Simulation summary

formula, symmetry, experimental value, functional, remark, formation energy [eV per atom]
Ag2Ga2SSeTe2, C2, -, vdW-DF3-opt2, -, -0.3
Cs2Rb2TeHI, Imm2, -, HSE06, -, -1.0
Rh3Sc2Ti, P4/mmm, -, GGA-PBEsol, -, -0.9
Hf5Pd, P4/mmm, -, r2SCAN-L, -, -0.2
SnPb2S2I2, C2/m, -, SCAN+rVV10, -, -0.7
CdMgSe2, P1, -, SCAN+rVV10, -, -1.0
Cs3NbSeTe3, R3m, -, r2SCAN+D3(BJ), doubtful: it includes the strain energy of another functional's geometry, -1.1
Ru3Ta2, I4/mmm, -, r2SCAN-L, doubtful: it includes the strain energy of another functional's geometry, -0.3
In3Ga2Al2N7, I-4m2, -, TPSS, doubtful: it includes the strain energy of another functional's geometry, -0.5
Ba3SrIn4N4, I4mm, -, PET-OMAD-S (machine-learned potential), -, -0.4
Br6KSr2Tl, R3, -, HSE06, -, -2.0
Br2Cl3IK2S, Fmm2, -, LDA, -, -1.2
HfN4NbTi2, Cmmm, -, r²SCAN, -, -1.7
MgSe4Y2, R-3m, -, r2SCAN+rVV10, doubtful: it includes the strain energy of another functional's geometry, -1.7
FeMnNb4Ta4, Cmmm, -, GGA-PBEsol, doubtful: it relaxed to a cell whose proportions differ from the given one's by over 8%, -0.1
BaPd2Sn, R-3m, -, MACE-MPA-0 (machine-learned potential), -, -0.7
antifluorite GeMg2, -, formation enthalpy = -120 kJ/mol (most negative of the published measurements), LDA, -, -0.3
BaGa2LaPd2, P-3m1, -, SCAN+rVV10, -, -0.8
CuInPdY, F-43m, -, r²SCAN, -, -0.6
GaIn2Zr, P4/mmm, -, TPSS, doubtful: it includes the strain energy of another functional's geometry, -0.3
Al3As2Bi2Ga, P3m1, -, MS-B86bl, -, -0.1
NaPtPO4, I4/mcm, -, WC, -, -1.6
Al3In2P5, I-4m2, -, PET-OMAD-S (machine-learned potential), -, -0.4
Cu2SSe5Sn2Y2, P1, -, r²SCAN, -, -1.1
CsF6KZr, P312, -, r²SCAN, -, -3.7
LiInO2, R-3m, -, MACE-MPA-0 (machine-learned potential), -, -1.8
Ga2InSb3, Pmm2, -, PET-MAD-S 1.6 (machine-learned potential), -, -0.2
Ga2Pt3Sr, P6/mmm, -, optB88-vdW, -, -0.9
YAlB, Cmcm, -, HSE06, -, -0.3
In2CuAu, Amm2, -, r²SCAN, -, 0.0
S2Se4TaW2, P3m1, -, PET-OMat-S (machine-learned potential), doubtful: it includes the strain energy of another functional's geometry, -0.5
GaSc2Zn, P4/mmm, -, r2SCAN+rVV10, doubtful: it includes the strain energy of another functional's geometry, -0.6